Simulation summary

PBE+D3(BJ) predicts that VNbS₄ [P-6m2] has a theoretical bandgap of 0.00 eV.

r2SCAN predicts that Pd₃Ag₂CuSn₂ [Pmm2] has a ΔEf of -0.22 eV per atom.

HSE06 gives wurtzite InN [P63mc] (+1.5% uniaxial strain along [0001]) a theoretical bandgap of 0.31 eV. In the lab, unstrained InN (P63mc) shows a band gap of 0.7 eV (300 K, direct).

LDA gives NiCoB [Fmmm] a net magnetization of 0.16 Bohr magnetons per atom.

PBEsol predicts that half-Heusler TaFeSb has a cell volume per atom of 17.0 Å^3/atom.

HSE06@PBE gives wurtzite AlP [P63mc] (at 4 GPa) a theoretical minimum direct energy gap of 3.383 eV. When AlP (cubic, F-43m) at ambient pressure is measured, the smallest direct gap is 3.6 eV (4.2 K, at Γ point).

PBE+D3(BJ) predicts that PbMnI₄ [R-3m] (+0.5% biaxial strain in the (0001) plane) has a cell volume per atom of 36.8 Å^3/atom.

GW (G0W0@PBE) gives alpha-PbO2-type tin dioxide [Pbcn] a theoretical minimum direct energy gap of 2.703 eV. When SnO2 (Pbcn) is measured, the band gap is 3.74 eV (film, optical transmission).

PBEsol gives NiCo₂Sn₂ [P3m1] (remark: doubtful: it includes the strain energy of another functional's geometry) a ΔEf of -0.05 eV per atom.

PBE predicts that ScCuO2 [P3m1] (remark: without LO-TO splitting) has a maximum zone-center phonon frequency (no LO-TO splitting) of 586 cm-1.

HSE03 gives ScInN₂ [P4/mmm] (+3% uniaxial strain along [001]) a theoretical minimum direct energy gap of 1.804 eV.

PBE predicts that YLaAl2O6 [P-3m1] has a wavenumber of the lowest-lying optical phonon at the Brillouin zone centre (negative if imaginary) of 98.15 cm-1.

AM05 predicts that Mo [Im-3m] has a compression modulus of 283 GPa. Experimentally, it has a bulk modulus of 259.77 GPa (cubic, 298 K).

PBEsol+D3 gives β-CdP2 [P43212] a theoretical minimum direct energy gap of 1.526 eV. Measurements on CdP2 (P43212) find a band gap of 2.02 eV (single crystal, 293 K).

optB86b-vdW gives NbSTe [P-6m2] a near-Fermi-level density of states (DOS, window half-width ≈ 0.2 eV) of 1.207 states/eV per atom.

PBEsol predicts that HfZrTi₂O₈ [C222] (-2% uniaxial strain along [010]) has a theoretical minimum direct energy gap of 2.159 eV.